First-principles data

crystal; symmetry; case; expt.; theory; result
C20H14N2; P-1, triclinic; 1 GPa; -; non-SCC DFTB+LJ (tight binding); theoretical smallest direct gap 1.989 eV
CuAg3Hg2Si2S8; P1, triclinic; 1.5 GPa; -; M06-HF; theoretical smallest direct gap 7.053 eV
BiSbO2Se; Cmmm, orthorhombic; -; -; evGW0@r2SCAN; theoretical smallest direct gap 1.536 eV
Mg2ZnAs2; Ibam, orthorhombic; uniaxial [001] strain of -3%; -; HSE; theoretical smallest direct gap 0.785 eV
β-Si3N4; P63/m; -2.4% uniaxial strain along [0001], other dimensions held; unstrained Si3N4 (cubic spinel, Fd-3m): band gap 4.8 eV (powder, soft X-ray absorption and emission spectroscopy); HSE06@PBE; theoretical smallest direct gap 6.373 eV
C6H8Cl2N2Pd; P2/c, monoclinic; +2% biaxial strain parallel to (010), zero out-of-plane strain; -; optB88-vdW; theoretical smallest direct gap 1.406 eV
Kr (krypton); R-3m, rhombohedral; 8 GPa; Kr (solid, Fm-3m) at ambient pressure: band gap 11.7 eV (20 K, optical absorption); HSE06+D3; "theoretical smallest direct gap 9.308 eV; enthalpy relative to the fcc structure -0.11 meV/atom"
MgHg2Te3; Cc, monoclinic; -; -; HSE; "theoretical smallest direct gap 1.014 eV; hole mass (harmonic mean over directions) 0.190 m_e"
SeO3 (selenium(VI) oxide); P-421c, tetragonal; 6 GPa; -; r2SCAN+D3(BJ); theoretical smallest direct gap 2.998 eV
Tl2SnF6; Fm-3m; -; -; GGA-PBEsol; theoretical smallest direct gap 4.296 eV
Ca2ScBiO6; R-3; -; -; r²SCAN; theoretical smallest direct gap 2.953 eV
C8H7BrO2; P-1, triclinic; 6 GPa; -; GAM; theoretical smallest direct gap 2.002 eV
Zr2HfS4Se2; Cm, monoclinic; -; -; HSE06+D3(BJ); theoretical smallest direct gap 1.689 eV
Ca3GeSe4; P4/mmm, tetragonal; in the Ca3SnSe4 lattice; -; sX-LDA; theoretical smallest direct gap 1.332 eV
Na6AsPS8; Pm, monoclinic; uniaxial [001] strain of -1%; -; vdW-DF-cx; theoretical smallest direct gap 2.303 eV
Pb3CdS2Se2; R3m, rhombohedral; biaxially strained by -2.25% in the (11-20) plane; -; evGW0@r2SCAN; theoretical smallest direct gap 0.921 eV
Ba2ScBiSn2O9; Cmmm, orthorhombic; -; -; HSE; "theoretical smallest direct gap 3.703 eV; median energy of the optical transitions 8.323 eV"
C16H30Si2; P-1, triclinic; 2 GPa; -; HSE06+D3(BJ); "theoretical smallest direct gap 4.843 eV; hole mass (harmonic mean over directions) 2.552 m_e"
Na5AgAs2; R-3m, rhombohedral; -; -; GGA-PBEsol; theoretical smallest direct gap 0.567 eV
MgLi2SnS4; I-42m; -; -; PBEsol0; theoretical smallest direct gap 3.960 eV
Ti2RuNiBi2; I-42d, tetragonal; biaxially strained by -0.8% in the (001) plane; -; HSE; "theoretical smallest direct gap 0.870 eV; hole mass (harmonic mean over directions) 0.508 m_e; energy relative to the unstrained cell 1.769 meV/atom; mean in-plane stress, positive in tension -1.886 GPa"
ordered Hg0.25Zn0.75S; P3m1, trigonal; biaxially strained by +2% in the (0001) plane; -; evGW0@r2SCAN; theoretical smallest direct gap 2.060 eV
Rb3RhClF5; Cm, monoclinic; -; -; r²SCAN; theoretical smallest direct gap 2.522 eV
Y2In4O9; Cm; +2% biaxial strain in the (001) plane; -; HSE; theoretical smallest direct gap 3.018 eV
Pb5CdSeTe5; P3m1, trigonal; biaxially strained by -2.4% in the (0001) plane; -; r²SCAN; theoretical smallest direct gap 1.035 eV
Li2GeSe3; Imm2, orthorhombic; -; -; r²SCAN; theoretical smallest direct gap 1.003 eV
Ba2SrSn2O7; I4/mmm; at 10 GPa; -; GAM; theoretical smallest direct gap 2.995 eV
Hf3Ti2S5Se5; Cm, monoclinic; -; -; r2SCAN+D3(BJ); theoretical smallest direct gap 0.232 eV
Ca4MgCdP2As2; Cm; -0.5% biaxial strain in the (001) plane; -; SCAN; theoretical smallest direct gap 1.730 eV
β-moly disilicide; P6222, hexagonal; -; -; HSE; theoretical smallest direct gap 1.131 eV
Ag2SnS2Te; Cmc21; +1.5% uniaxial strain along [100]; -; HSE; "theoretical smallest direct gap 1.201 eV; energy relative to the unstrained cell 0.754 meV/atom; uniaxial stress, positive in tension 0.620 GPa"
KRb3I4; Cmmm; -; -; HSE; theoretical smallest direct gap 4.797 eV